First-principles data

r²SCAN+rVV10 predicts that Be₁₁C₄N₂ in P3m1 has a volume of 6.8 Å³ per atom.
r²SCAN+rVV10 gives silver(I) nitrite (AgNO₂) in Imm2 a volume of 12.8 Å³ per atom. Experiment gives it a volume of 14.10 Å³/atom (diffraction).
r²SCAN predicts that NaBa₂O in Cmme has a volume of 45.4 Å³ per atom.
r²SCAN predicts that alpha-potassium acid fluoride has a volume of 13.3 Å³ per atom. In experiments on it, the volume is 13.68 Å³/atom (diffraction).